1. In3AlP3As (Amm2): r2SCAN (remark: without LO-TO splitting) maximum zone-center phonon frequency (no LO-TO splitting) 398 cm⁻¹
2. C4N6 (Cmce): HSE06+D3(BJ) cell volume per atom 14 Å^3/atom [observed: volume = 14.21 Å³/atom (150 K, diffraction)]
3. Ba2Tl2O5 (Ima2), +2.4% biaxial strain in the (001) plane: PET-MAD-S 1.6 (machine-learned potential) cell volume per atom 19 Å^3/atom [observed: unstrained Ba2Tl2O5 (Pnma): volume = 18.17 Å³/atom (diffraction)]
4. Al4Si (I4/m): HISS mean density of states in a window of roughly ±0.2 eV centred on E_F 0.351 states/eV per atom
5. VGe (P213): rSCAN (remark: doubtful: it includes the strain energy of another functional's geometry) formation energy per atom -0.3 eV/atom
6. BaZn3Si (R3m), lattice parameters set to BaAu3Si values: HSE06 (remark: doubtful) mean density of states in a window of roughly ±0.2 eV centred on E_F 0.479 states/eV per atom
7. VMo (Cmmm): HSE06 mean density of states in a window of roughly ±0.2 eV centred on E_F 0.660 states/eV per atom, average band velocity magnitude at E_F 6.987 10⁵ m/s
8. BaIn2O4 (P6322): PBEsol+D3(BJ) formation energy per atom -1.8 eV/atom
9. Ru2NiAl3 (P-3m1), at 7.5 GPa: optB88-vdW lowest zone-center optical phonon frequency (negative if imaginary) 189.7 cm⁻¹
10. TaRhSn (F-43m): LDA cell volume per atom 19 Å^3/atom
11. MoGe (P4/nmm): PET-OMAD-S (machine-learned potential) elastic stiffness constant C44 155.3 GPa, ν_H 0.250, longitudinal wave velocity of the polycrystalline aggregate 5.991 km/s, polycrystalline transverse sound velocity 3.457 km/s, elastic Debye temperature θ_D 464.4 K
12. Cs3RbAu2P2 (Pm), biaxially strained by +3% in the (001) plane: r2SCAN (remark: without LO-TO splitting) maximum zone-center phonon frequency (no LO-TO splitting) 287 cm⁻¹
13. ordered ScSb0.5P0.5 (P63/mmc): PBEsol cell volume per atom 21 Å^3/atom
14. HfTiGe2O8 (Cmm2), on the lattice of HfSnGe2O8: PBEsol theoretical minimum direct energy gap 1.675 eV
15. MnCo2Sn (Fm-3m), biaxially strained by +3% in the (001) plane: PBEsol lowest zone-center optical phonon frequency (negative if imaginary) 186.1 cm⁻¹
16. half-Heusler LuPtBi (F-43m): r2SCAN ρ_calc 13.21 g/cm^3, mean nearest-neighbour (NN) spacing 2.870 Å, lattice constant a 6.628 Å, mean bond length between the Lu site and its 4 nearest neighbours 2.870 Å [observed: a = 6.578 Å (single crystal, X-ray diffraction)]